Task: estimate the r²SCAN+D3(BJ) result for ZnBr2 (P-3m1).
Answer: cell volume per atom 25.0 A^3/atom
Measurements on ZnBr2 (I41/acd) find a volume of 29.42 Å³/atom (diffraction).